Calculated properties

| compound | symmetry | system | theory | remark | result | expt. |
|---|---|---|---|---|---|---|
| MgCd4ZnTe6 | P3m1 | - | PBEsol | doubtful | average electronic part of the relative permittivity 8.087; isotropic average of the lattice thermal conductivity tensor at 300 K 3.509 W/(m·K); κ_lat ⊥ c at 300 K 3.753 W/(m·K); c-axis lattice thermal conductivity at 300 K 3.022 W/(m·K); mean κ_lat of the monoisotopic crystal at T = 300 K 3.568 W/(m·K); direction-averaged n(0) 2.844 | - |
| HfPdAgAl | F-43m | - | vdW-DF-cx | - | enthalpy of formation -0.5 eV per atom | - |
| γ-CsSnBr3 | - | - | r2SCAN | - | lowest zone-centre optic mode frequency (negative when imaginary) -42.70 cm⁻¹ | - |
| HfIrCu2 | P4/mmm | at the lattice parameters of HfIrRh2 | vdW-DF3-opt2 | - | DOS near E_F (about ±0.2 eV) 0.738 states/eV per atom; average Fermi velocity 3.465 10⁵ m/s | - |
| HfScZnGa | I-4m2 | at the lattice parameters of HfTiZnGa | PET-OMAD-S (machine-learned potential) | without LO-TO splitting | highest optical phonon frequency at Γ 279 cm⁻¹ | - |
| BiSO | I4/mmm | - | PBEsol | doubtful: the gap is so narrow that the bands may be inverted | CBM effective mass 0.32 m₀ | - |
| RhAs2 | P21/c | - | LDA | - | calculated bandgap 0.3 eV | optical gap = 1.15 eV (300 K, direct) |
| LaYPd2 | P4/mmm | - | PBEsol | without LO-TO splitting | highest optical phonon frequency at Γ 167 cm⁻¹ | - |
| Ta3NbAs4 | C2 | - | mBEEF | doubtful: it includes the strain energy of another functional's geometry | enthalpy of formation -0.6 eV per atom | - |
| MgSiN2 | I-42d | at the lattice parameters of CdSiN2 | PBEsol | without LO-TO splitting | highest optical phonon frequency at Γ 790 cm⁻¹ | unstrained MgSiN2 (wurtzite-derived orthorhombic, Pna21): highest zone-centre phonon = 1026 cm⁻¹ (powder, Raman) |
| Cs2PdH4 | P42/mnm | uniaxial ε_[001] = +3.6%, ε_⊥ = 0 | LDA | - | E_strain 1.587 meV per atom; uniaxial normal stress (compression negative) 0.664 GPa | - |
| Ba3TiS4O | R3m | - | PBEsol | - | CBM effective mass 0.94 m₀ | - |